Computed values

Pt2Ir2Mo3W (Pmm2, orthorhombic) by PBE -> atomic volume 15.2 A^3/atom
MnLi2OF3 (C2/m, monoclinic) by PBE+U -> a 10.15 Å, b-axis length 6.025 Å, lattice constant c 5.938 Å, β (conventional cell) 124.3 °
NbSi3C2Ge2 (P3m1) by rev-vdW-DF2 -> E_f 0.18 eV per atom
CoVS4 (Cmmm) by SevenNet-0 (machine-learned potential) -> E_f -0.44 eV per atom
Cu5Pd5EuK (Cmm2, orthorhombic) by PBEsol -> largest on-site spin moment 6.444 Bohr magnetons
NiCoFe (I4mm, tetragonal), under 12 GPa by PBE -> atomic volume 10.6 A^3/atom
Sn4CdS2Te3 (I4mm, tetragonal) by PET-MAD-S 1.6 (machine-learned potential) -> atomic volume 29.1 A^3/atom
delta-WC, lattice fixed to that of WN by PBEsol -> bulk modulus 449 GPa; vs expt.: unstrained WC (P-6m2): bulk modulus = 397 GPa (powder, synchrotron XRD in a diamond anvil cell)
MgZnO2 (Cmmm), +1.6% biaxial strain in the (001) plane by r2SCAN (remark: without LO-TO splitting) -> highest-frequency Γ mode without LO–TO splitting 602 cm-1
GeBi4Te7 (P-3m1, trigonal), under uniaxial strain of +1.2% in the [11-20] direction by LDA -> harmonic mean of the directional hole effective masses 0.068 m_e
MoWS4, two-dimensional crystal, ΔL/L_0 = +2% along the in-plane direction orthogonal to a shortest lattice vector, other dimensions clamped by HSE06@PBE -> E_vac − E_CBM 3.93 eV
MnFeCo2 (P4/mmm) by MEAM (force field) -> atomic volume 11.5 A^3/atom
ZrGeSi2N4O2 (P1, triclinic) by LAK -> harmonic mean of the directional hole effective masses 3.021 m_e
MgZn (Fd-3m) by PBE -> calculated band gap E_g 0.00 eV; vs expt.: MgZn (oP4 (AuCd type), Pmma): band gap = 0 eV (a metal, no gap)
Mo2WNbSe8 (P3m1, trigonal) by LAK (remark: doubtful: it includes the strain energy of another functional's geometry) -> E_f -0.62 eV per atom
W2Mo2Se3Te5 (Pm), +2.25% shear strain between [100] and [010] by PBE+D3(BJ) -> average nearest-neighbour interatomic distance 2.653 Å, shortest center-to-vertex distance in the Mo coordination polyhedron 2.518 Å, first-shell Mo bond distance (max.) 2.864 Å
In4CuAu (I422, tetragonal) by PBEsol (remark: doubtful: it includes the strain energy of another functional's geometry) -> E_f -0.08 eV per atom
GeSSe, two-dimensional crystal by PBE -> WF 5.79 eV
C15 Zn2Zr (Fd-3m, cubic) by MACE-MPA-0 (machine-learned potential) -> bulk modulus 97 GPa
NbTa5N6 (Cm, monoclinic), biaxially strained by +1% in the (010) plane by revTPSS -> electronic density of states near the Fermi level (within about 0.4 eV) 0.116 states/eV per atom
Ag2CoSi2O6 (Fdd2) by PBE+U -> total magnetic moment per atom 0.27 μB/atom
AgReO4 (I41/a), +3.6% biaxial strain in the (100) plane by WC -> atomic volume 14.0 A^3/atom; vs expt.: unstrained AgReO4 (I41/a): volume = 14.18 Å³/atom (297 K, diffraction)
W4S3Se5 (P3m1, trigonal), biaxially strained by +2% in the (0001) plane by GFN1-xTB (tight binding) -> atomic volume 18.7 A^3/atom
TiBaCs2S4 (P-3m1, trigonal) by PET-OMat-S (machine-learned potential) -> elastic constant C44 16.84 GPa
SnSi3 (C2) by PBEsol (remark: doubtful: it includes the strain energy of another functional's geometry) -> E_f 0.21 eV per atom
AlInZn3O6 (R3m, rhombohedral), ε = +1.5% along [11-20], all other strain components zero by PBE -> calculated band gap E_g 1.23 eV
monoclinic NiP2 by PBEsol -> a 6.321 Å, b-axis length 5.566 Å, lattice constant c 5.578 Å, mass density 4.700 g/cc, average nearest-neighbour interatomic distance 2.179 Å, β (conventional cell) 119.7 °; vs expt.: a = 6.374, b = 5.616, c = 5.629 Å (single crystal, 100 K, single-crystal X-ray diffraction, on the paper's own axes), density = 4.62 g/cm³
AlB3N4 (Imm2, orthorhombic) by r2SCAN+D3(BJ) -> E_f -0.95 eV per atom
SnZn2GeO6 (R3, rhombohedral) by PBE (remark: doubtful) -> harmonic mean of the directional hole effective masses 2.827 m_e
Zn7S4Se3 (R3m, rhombohedral) by MACE-MPA-0 (machine-learned potential) -> G_Hill 29.03 GPa, Hill-averaged Young's modulus 75.56 GPa, elastic constant C11 109.8 GPa, elastic constant C12 43.29 GPa, elastic constant C13 35.57 GPa, elastic constant C33 122.7 GPa
NiPdGeSi (Pm, monoclinic), under 9 GPa by r2SCAN+rVV10 -> calculated band gap E_g 0.00 eV
GaInP2 (Cm, monoclinic) by PBE -> atomic volume 23.6 A^3/atom